DFT results

When AuCuZnAl in #216 is calculated with DFT (r2SCAN), the calculated band gap is 0.0 eV.

When SnPbGe2Si8 in P1 (+2.4% biaxial strain in the (010) plane, other dimensions held) is calculated with DFT (r2SCAN), the calculated band gap is 0.3 eV.

In the lab, unstrained Ag2ZnSiS4 (Pc) shows an optical gap of 3.28 eV (at an unstated temperature, by diffuse reflectance spectroscopy). We ran hybrid DFT (HSE06) on kesterite Ag2ZnSiS4 (-0.8% [110] uniaxial strain) and found that its calculated band gap is 2.8 eV.

We ran hybrid DFT (HSE06) on CsO in Cmce (+2.25% uniaxial strain along [010], other dimensions held) and found that its calculated band gap is 3.2 eV.